Computed values

Formula  Symmetry  Method  Volume [Å³ per atom]  lab value
MnBaNa2O4F  I4/mcm, #140  DFT (r2SCAN)  14  -
InNaS2  R-3m, #166  hybrid DFT (HSE06)  21  volume 20.76 Å³/atom (diffraction)
PtK2As2  Cmcm, #63  DFT (PBE)  29  -
GeP  P4/mmm, #123  r2SCAN+D4  18  GeP (C2/m): volume 20.75 Å³/atom (90 K, diffraction)
AlMgLiH6  P2_1, #4  DFT (r2SCAN)  9  -
ScMnC2  P63/mmc  DFT (r2SCAN)  11  -
Ni8LuSrB2  P6/mmm, #191  DFT (r2SCAN)  12  -
AlNaP2  I-4m2, #119  r2SCANh  19  -
AlMg2LiTe4  Pc, #7  HSEsol  31  -
Eu2SiO4  Fddd  DFT (r2SCAN)  15  Eu2SiO4 (Pnma): volume 14.10 Å³/atom (diffraction)
Ag2SiF6  Fm-3m, #225  hybrid DFT (HSE06)  13  -
iridarsenite (IrAs2)  P2_1/c, #14  r2SCAN+rVV10  17  volume 17.34 Å³/atom (diffraction)
MnPCl7  P6_3, #173  r2SCAN+U  28  -
V4Sr3O12  P4/mmm, #123  DFT (r2SCAN)  12  -
NiK4O4  I-42m, #121  DFT (r2SCAN)  24  -
Zr5Si3B  P6_3/mcm, #193  DFT (PBE)  18  -